First-principles data

compound	space group	system	method	remark	calculated electronic band gap [eV]	observed
silica (SiO2)	C2221, orthorhombic	ε = +4.5% along [001], all other strain components zero	PBEsol0	doubtful: the cell's symmetry or starting geometry may have kept it from a lower structure	8.11	unstrained SiO2 (phase not stated): band gap 9.0 eV (indirect)
Ag2Ga2TeSe3	C2, monoclinic	-	TASK	-	1.40	-
RbMgSbCl6	P312, trigonal	same cell size and shape as RbMgSbBr6	HSE06	-	4.13	-
PbBi2O4	R-3m, rhombohedral	-	rVV10	-	2.07	-
Ta6O	C2/m, monoclinic	(001) in-plane biaxial strain of +2.4%, no out-of-plane cell relaxation	HSE06	-	0.00	-
Y2Ag2Se3S	Cm, monoclinic	-	HSE06	-	2.71	-
MoPt	P21/m, monoclinic	-	HSE12s+SOC	-	0.00	-
K2AcScSe4	P2/m, monoclinic	same cell size and shape as K2AcYSe4	PBEsol	-	1.71	-
Ti2N2O	I4/mmm, tetragonal	-	MS2	-	1.04	-
Pb2MgSnTe4	R3m	-	r2SCAN	-	0.57	-
NaAu3HfTe4	P-43m, cubic	-	HSE06	-	1.35	-
CdV2Te4	C2/m, monoclinic	-	vdW-DF2	-	0.00	-
TiOs2Sn	Fm-3m, cubic	-	LDA	-	0.00	-
TlAu2Sb	Pm, monoclinic	-	HSE06	-	0.00	-
Fe3Si	Fm-3m	-2.4% uniaxial strain along [001], other dimensions held	HSE06	-	0.00	unstrained Fe3Si (Fm-3m): band gap 0 eV (metallic, no gap)
Cd4SSeTe2	P3m1, trigonal	-	HSE12	-	1.26	-
Mg3BN3	P63/mmc	-0.5% biaxial strain in the (11-20) plane	vdW-DF2	-	1.44	-
MgZn4Se3Te2	R3m, rhombohedral	(0001) in-plane biaxial strain of +2%, no out-of-plane cell relaxation	rev-vdW-DF2	-	0.45	-
Hg5Zn2S7	I-4m2	-	r2SCANh	-	0.89	-
Zr4CN3	Pm-3m, cubic	-	HSE06	-	0.00	-
MgCu2O4	Pmna, orthorhombic	-	HSE06	-	1.84	-
BeCu2GeSeS3	Cm, monoclinic	-	r2SCAN+rVV10	-	0.45	-
BeMg3Se4	R3m, rhombohedral	-	CAM-B3LYP+SOC	-	6.24	-
ZnHgTi2O6	R3, rhombohedral	-	LDA (VWN)	-	2.32	-
Rh2In2Sn	P-3m1, trigonal	biaxially strained by +1.5% in the (0001) plane	PBEsol	-	0.00	-
PbCl3	Fm-3m, cubic	-	PBEsol	doubtful: the gap is so narrow that the bands may be crossed or inverted	0.06	-
Be2PN3	Cmc21, orthorhombic	+1.5% strain applied along the [001] axis	HSE06	-	6.28	-
Co2Al2Si	P-3m1	+2% uniaxial strain along [0001], other dimensions held	HSE06	-	0.00	-
PbB2ZrO6	R-3, rhombohedral	-	LDA	-	3.80	-
ditungsten boride (W2B)	I4/mcm, tetragonal	+4.5% strain applied along the [100] axis	HSE06	-	0.00	unstrained W2B (I4/mcm): band gap 0 eV (a metal, no gap)
Cs2Y2MgZnSe6	Amm2, orthorhombic	-	HSE06	-	3.26	-
NaHCl2	Pnnm	-	GW (G₀W₀@r2SCAN)	-	8.76	-